Computed values

Crystal	Symmetry	System	Functional	Remark	Result	experiment
silicon	-	Cl(i)–S(Si)	HSE06	shallow levels aren't counted	q_max (most positive stable charge) 1 e; lowest stable charge state q_min 0 e	-
SrAgTeF	P4/nmm	(101) surface, ending in Te over AgF, from the bulk band edges	HSE06	-	EA 3.25 eV	-
tetragonal calcium bismuth fluoride Ca5Bi3F	I4/mcm, No. 140	Te(Bi), site 8h at 0.34 0.84 0	r²SCAN+rVV10 with HSE06 band edges	-	ε(0/+) − Ev 0.42 eV; Ec − ε(0/+) 0.01 eV	-
tetragonal Mg3Au2Sn intermetallic	P4/mmm, No. 123	(101) facet, outermost layer Au, subsurface Mg	r²SCAN	-	E_surf 0.92 J/m2	-
hexagonal zinc indium gallium oxide Zn4InGaO7(10-10)	P6_3/mmc, No. 194	outermost layer Zn2GaO4, subsurface Zn4In2O6	r²SCAN	-	E_surf 1.11 J/m2	-
triclinic Mo6LaSe4S4(010)	P1, No. 1	outermost layer half a layer of La, subsurface S	r²SCAN	-	vacuum work function 4.51 eV	-
perovskite lanthanum rhodate	-	N(O), site 8d at 0.2 0.55 0.7	r²SCAN with HSE06 band edges	-	emission linewidth at 300 K for hole capture by the -1 charge state 0.35 eV	-
orthorhombic BaAg2In5 intermetallic	Immm, No. 71	(103) facet, outermost layer Ag, subsurface 2 In	r²SCAN	-	vacuum work function 3.81 eV	-
ZnSnSb2	I-42d	(001) surface, ending in half a plane of Sb over ZnSn	r²SCAN+rVV10	-	E_surf 0.71 J/m2	-
V0.125Ti0.875O2	P4_2/mnm, No. 136	random alloy	r²SCAN+U	The cell didn't keep the structure that is given, since the atoms of one kind of site moved 0.10 Å together, so its values are those of a distorted form	heat of formation -3.18 eV/atom	-
ZrS2	P63mc	N on S's site, site 2a at 0 0 0.12, in the growth that favours it most	r²SCAN+rVV10 with HSE06 band edges	further charges may be stable	formation energy at the VBM for charge state +1 2.08 eV; formation energy at the VBM for charge state -1 2.16 eV	-
rutile tin dioxide	P4_2/mnm, No. 136	-	r²SCAN	-	volume 12.1 Å³/atom	volume 11.92 Å³/atom (diffraction)